[G0W0@r²SCAN] InNd4SbS9 (P4_32_12, #96), with r2SCAN cell and atomic positions (remark: 4f levels left out): calculated min. direct gap = 3.55 eV
[rVV10] CeRu4Sb12 (Im-3): ΔHf = -0.24 eV atom⁻¹
[revPBE+D3] inverse spinel NiFe2O4 (Imma) (remark: D3 may have made this false): incompressibility = 182 GPa [expt.: NiFe2O4 (Fd-3m): bulk modulus = 187.7 GPa (polycrystal, 298 K, adiabatic)]
[SCAN] 2H-tungsten diselenide: lattice parameter a = 3.295 Å, c lattice constant = 13.575 Å [expt.: a = 3.286 Å (synchrotron powder XRD)]
[r²SCANh] chalcostibite copper antimony disulfide (remark: of the electrons alone, at long wavelengths): refractive index = 3.20, n_max − n_min = 0.187
[vdW-DF2] α-cobalt iodide: ΔHf = -0.09 eV atom⁻¹ [expt.: formation enthalpy = -88.7 kJ/mol, or -0.306 eV/atom (298 K)]
[BEEF-vdW] calcite CaCO3 (R-3c): incompressibility = 70 GPa [expt.: bulk modulus = 76.8 GPa (calcite, isotropic polycrystalline average)]
[r²SCANh] orthorhombic gadolinium manganite: lattice parameter a = 5.863 Å, unit-cell edge length b = 7.413 Å, c lattice constant = 5.315 Å [expt.: a = 5.866, b = 7.431, c = 5.318 Å (diffraction, on the paper's own axes)]
[LAK] CoCO3 (R-3c): m_spin(Co) = 2.63 μB
[DFT-r2SCAN] monoclinic lithium zirconate: crystal cohesive energy = 5.85 eV atom⁻¹
[r²SCANh] sulvanite VCu3S4 (P-43m, #215): ΔHf = -0.75 eV atom⁻¹
[DFT-r2SCAN] Fe2Ge3 (iron germanide) (P-4c2, #116): lattice parameter a = 5.569 Å, c lattice constant = 9.026 Å [expt.: a = 5.599, c = 8.953 Å (single crystal, 298 K, single-crystal X-ray diffraction)]
[DFT-PBEsol] IrSe2 (iridium diselenide) (Pnma, #62): ΔHf = -0.36 eV atom⁻¹
[DFT-PBE] chalcopyrite AGSe: elastic tensor component C33 = 61.1 GPa, elastic tensor component C44 = 23.0 GPa, elastic tensor component C66 = 26.2 GPa [expt.: C33 = 70.7 GPa (inelastic neutron scattering), C44 = 21.2 GPa (inelastic neutron scattering), C66 = 24.7 GPa (inelastic neutron scattering)]
[r²SCAN+rVV10] chalcopyrite AgGaS2 (I-42d): ΔHf = -0.62 eV atom⁻¹ [expt.: formation enthalpy = -302.8 kJ/mol (298 K, EMF)]
[r²SCAN+D3, Reuss's bound, as under hydrostatic pressure] monoclinic arsenic tritelluride: incompressibility = 23 GPa [expt.: bulk modulus = 24 GPa (powder, high-pressure X-ray diffraction)]